We ran r2SCAN on V₂Ho₂O₇ pyrochlore and found that its atomic volume is 11.2 Å^3/atom.
We ran r2SCAN on BeZn₃S₄ (#160) and found that its atomic volume is 18.3 Å^3/atom.
We ran r2SCANh on Ag₂₄BiO₃₂P₇ (#197) and found that its atomic volume is 13.8 Å^3/atom.
When VTlCl₃ (#194) is calculated with r2SCAN+rVV10, the atomic volume is 24.0 Å^3/atom.
We ran r2SCAN on MnCuAs (Pnma) and found that its atomic volume is 15.2 Å^3/atom.
When Y3ReC3 (Cmcm) is calculated with r2SCAN, the atomic volume is 16.8 Å^3/atom.
As measured, Ba2GdInSe5 (Cmc21) has a volume of 29.57 Å³/atom (153 K, diffraction). We ran r2SCAN on Ba2GdInSe5 (Cmc21) and found that its atomic volume is 30.6 Å^3/atom.
We ran r2SCAN on ordered Hg₀.₂₅Zn₀.₇₅S (#31) and found that its atomic volume is 21.0 Å^3/atom.
Experiment gives Rb2WO4 (C2/m) a volume of 20.38 Å³/atom (diffraction). When rubidium tungstate (#12) is calculated with r2SCAN+rVV10, the atomic volume is 19.8 Å^3/atom.
We ran r2SCAN on tetragonal Nb₅Ge₃ and found that its atomic volume is 16.8 Å^3/atom.
We ran r2SCAN+rVV10 on BiTi₅ (#11) and found that its atomic volume is 18.3 Å^3/atom.
We ran r2SCAN+rVV10 on ZnInPTe (R3m) and found that its atomic volume is 26.7 Å^3/atom.
When Al₂Ga₂GeO₈ (#12) is calculated with r2SCAN, the atomic volume is 10.2 Å^3/atom.
When Ti₄MnZnCdMgO₁₂ (#1) is calculated with r2SCAN+U, the atomic volume is 10.8 Å^3/atom.
When ordered AgInTe₀.₅S₁.₅ (#5) is calculated with r2SCAN+rVV10, the atomic volume is 26.3 Å^3/atom.
When PbMoTi₂ (#225) is calculated with r2SCAN, the atomic volume is 17.6 Å^3/atom.